{"compound": "Na7Co2O6 (sodium cobalt oxide)", "space_group": "C2/c", "observed": "volume 14.47 Å³/atom (diffraction)", "method": "revPBE+D3", "atomic volume [A^3/atom]": 14}
{"compound": "NaYbP2S6", "space_group": "P-1", "method": "SCAN", "atomic volume [A^3/atom]": 22}
{"compound": "ZrPt intermetallic", "space_group": "Cmcm", "observed": "ZrPt (Pm-3m): volume 18.13 Å³/atom (diffraction)", "method": "PET-MAD (a learned potential that was trained on r²SCAN), at its own relaxed structure and not DFT's", "atomic volume [A^3/atom]": 19}
{"compound": "Zn2Mo3O8", "space_group": "P63mc", "observed": "volume 11.06 Å³/atom (293 K, diffraction)", "method": "MS2", "atomic volume [A^3/atom]": 11}
{"compound": "β-cadmium tellurite", "observed": "volume 14.95 Å³/atom (293 K, diffraction)", "method": "r²SCAN+rVV10", "atomic volume [A^3/atom]": 15}
{"compound": "CeIr2", "space_group": "Fd-3m", "method": "r²SCAN-L", "atomic volume [A^3/atom]": 19}
{"compound": "chalcopyrite copper indium disulfide", "observed": "volume 21.20 Å³/atom (diffraction)", "method": "revPBE+D3", "atomic volume [A^3/atom]": 21}
{"compound": "Ti2Ga intermetallic", "space_group": "P63/mmc", "observed": "volume 16.15 Å³/atom (diffraction)", "method": "DFT (r2SCAN)", "atomic volume [A^3/atom]": 16}
{"compound": "TlTaS3 (thallium tantalum sulfide)", "space_group": "Pnma", "observed": "volume 22.97 Å³/atom (diffraction)", "method": "PBE+D3", "atomic volume [A^3/atom]": 23}
{"compound": "tetragonal zircon BiVO4", "space_group": "I41/amd", "observed": "volume 14.63 Å³/atom (diffraction)", "method": "B3LYP", "atomic volume [A^3/atom]": 15}
{"compound": "celestine (strontium sulphate)", "observed": "volume 12.78 Å³/atom (diffraction)", "method": "HSE06+D3", "atomic volume [A^3/atom]": 13}
{"compound": "thorium oxide telluride (ThOTe)", "space_group": "P4/nmm", "observed": "volume 21.27 Å³/atom (100 K, diffraction)", "method": "optB88-vdW", "atomic volume [A^3/atom]": 22}
{"compound": "orthorhombic perovskite samarium scandium oxide", "observed": "volume 12.70 Å³/atom (diffraction)", "method": "DFT (LDA)", "atomic volume [A^3/atom]": 12}
{"compound": "alpha-anhydrous cadmium sulfate", "observed": "volume 12.12 Å³/atom (diffraction)", "method": "BEEF-vdW", "atomic volume [A^3/atom]": 13}
{"compound": "LiYbW2O8 (lithium ytterbium tungsten oxide)", "space_group": "P2/c", "observed": "volume 11.82 Å³/atom (diffraction)", "method": "hybrid DFT (HSE06)", "atomic volume [A^3/atom]": 12}
{"compound": "barium copper sulfide fluoride (BaCuSF)", "space_group": "P4/nmm", "method": "vdW-DF2", "atomic volume [A^3/atom]": 21}
{"compound": "skutterudite CeFe4P12", "method": "DFT (r2SCAN)", "atomic volume [A^3/atom]": 14}
{"compound": "VAu2", "space_group": "Cmcm", "observed": "volume 15.93 Å³/atom (diffraction)", "method": "DFT (LDA)", "atomic volume [A^3/atom]": 15}
{"compound": "double hexagonal close-packed lanthanum metal", "observed": "volume 37.42 Å³/atom (diffraction)", "method": "r²SCAN+rVV10", "atomic volume [A^3/atom]": 36}
{"compound": "lutetium nickel borocarbide (LuNi2B2C)", "space_group": "I4/mmm", "method": "optB88-vdW", "atomic volume [A^3/atom]": 11}
{"compound": "thallium bismuth ditelluride (TlBiTe2)", "space_group": "R-3m", "method": "AM05", "atomic volume [A^3/atom]": 34}
{"compound": "uranium diarsenide (UAs2)", "space_group": "P4/nmm", "observed": "volume 21.15 Å³/atom (diffraction)", "method": "DFT-PBE", "atomic volume [A^3/atom]": 21}
{"compound": "trigonal caesium antimony chloride", "space_group": "P321", "observed": "volume 33.68 Å³/atom (diffraction)", "method": "BLYP", "atomic volume [A^3/atom]": 40}
{"compound": "Na2Ti2As2O", "space_group": "I4/mmm", "method": "vdW-DF2", "atomic volume [A^3/atom]": 19}